Calculations on Hf2RuSi2 in P4/mbm with PBEsol (remark: without LO-TO splitting) yield a highest-frequency Γ mode without LO–TO splitting of 467 cm^-1.
Calculations on substitutional Te on the P site in a sheet of RhPCl$_2$ (1-in-9 replacement) with r2SCAN (remark: doubtful) yield an IP of 6.04 eV.
Calculations on SrCaPd$_2$CuGe$_3$ in P1, triclinic with r2SCAN yield an E$_f$ of -0.63 eV/atom.
With HISS, we obtain for a neutral Ni vacancy in WPt6Ni in P4/mmm (32-atom cell) (remark: doubtful) a total magnetization of the cell of 6.205 Bohr magnetons.
In experiments on Ni0.75Pt0.25 (alloy), the saturation moment per atom is 0.44 μB. With PBEsol+SOC, we obtain for Ni$_3$Pt in P6$_3$/mmc, hexagonal a total magnetic moment per atom of 0.58 μB/atom.
When NbC (Fm-3m) is measured, the volume is 11.16 Å³/atom (diffraction). With PBEsol, we obtain for NbC in P-6m2 a volume per atom of 11.3 Å^3/atom.
With HSE06, we obtain for tetragonal YC$_2$ an electronic DOS in a window of about ±0.2 eV centered on the Fermi energy of 0.225 states/eV per atom and an average band velocity magnitude at E$_F$ of 10.50 10⁵ m/s.
Calculations on MgLi$_2$SiSe$_3$S in Cm, monoclinic with PET-OMat-S (machine-learned potential) yield a transverse wave speed c$_T$ in a polycrystalline solid of 2.398 km/s and a Debye temperature from elastic wave velocities of 280.5 K.
With HSE06, we obtain for a (110)-oriented surface of Gd$_2$AgZn in P4/mmm, tetragonal (5.1-Å-thick slab) a total magnetic moment per atom of 4.09 μB/atom.
Calculations on substitutional Sc on the Ta site in monoclinic LaTaO$_4$ (1-in-4 replacement) with HSE06 yield a substitution energy of 4.26 eV.
Calculations on a neutral Ru-on-Ti antisite (site 1 of 3) in Ti$_5$TaRu$_6$ in Immm, orthorhombic (24-atom simulation cell, with respect to the elemental phases) with r²SCAN+rVV10 yield an energy of formation of 2.77 eV.
With PBEsol, we obtain for a (11$\bar{2}$0)-oriented surface of GdCd$_2$ in P6/mmm, hexagonal (4.9-Å-thick slab) an electronic DOS in a window of about ±0.2 eV centered on the Fermi energy of 1.550 states/eV per atom, a spin polarization near E$_F$ of -12.59 % and a largest single-site spin moment (m$_{max}$) of 7.232 Bohr magnetons.
Calculations on a (110)-oriented surface of In$_2$AlP$_3$ in Cmc2$_1$, orthorhombic (11.9-Å-thick slab) with mBEEF yield an electron affinity of 3.75 eV.
Calculations on a (100)-oriented surface of NbVC in Pnma, orthorhombic (15.7-Å-thick slab) with SevenNet-l3i5 (machine-learned potential) yield a surface energy per unit area of 2.88 J m⁻².
Calculations on Ca$_2$Pd$_2$TeSeO$_{12}$ in C2, monoclinic with HSE06 yield an E$_f$ of -1.26 eV/atom.
With PET-MAD-S 1.6 (machine-learned potential), we obtain for CaY$_2$Cu$_6$ in P6/mmm, hexagonal a lowest ω$_{opt}$(Γ) (< 0 if imaginary) of 97.52 cm^-1.
With AM05, we obtain for CsRbCd2P2 in C2/m a CBM effective mass of 0.04 m_0.
With vdW-DF-cx, we obtain for a neutral Ge vacancy (site 1 of 2) in a sheet of SnGeSe2 (32-atom cell) (remark: doubtful) a vacuum work function of 4.74 eV.
In experiments on NiTa2O6 (P42/mnm), the ordered moment is 1.93 μB (for Ni, at 2 K, by neutron diffraction, on a powder). Calculations on trirutile-type NiTa$_2$O$_6$ with PBEsol yield a largest single-site spin moment (m$_{max}$) of 1.560 Bohr magnetons.
Calculations on a (100)-oriented surface of Ti$_5$Ge in Cmmm, orthorhombic (7.8-Å-thick slab) with LDA yield a vacuum work function of 4.10 eV.
With HSE06, we obtain for substitutional P on the C site (site 3 of 8) in TaNbC$_2$ in R3m, rhombohedral (x_P = 12.5%) an electronic DOS in a window of about ±0.4 eV centered on the Fermi energy of 0.288 states/eV per atom.
Calculations on substitutional Pt on the Ni site (site 3 of 4) in PdNi$_7$ in P4/mmm, tetragonal (x_Pt = 14.3%) with LDA yield an electronic DOS in a window of about ±0.4 eV centered on the Fermi energy of 1.528 states/eV per atom, a spin polarization near E$_F$ of -54.26 %, a total magnetization of the cell of 4.378 Bohr magnetons and a largest single-site spin moment (m$_{max}$) of 0.730 Bohr magnetons.
With PBEsol, we obtain for Hf$_4$ZnGeC$_2$ in P$\bar{6}$m2, hexagonal an electronic DOS in a window of about ±0.4 eV centered on the Fermi energy of 0.422 states/eV per atom.
With r²SCAN+SOC, we obtain for the (001) surface of RuPt2 in I4/mmm (11.7 Å film) a surface energy per unit area of 1.79 J m⁻².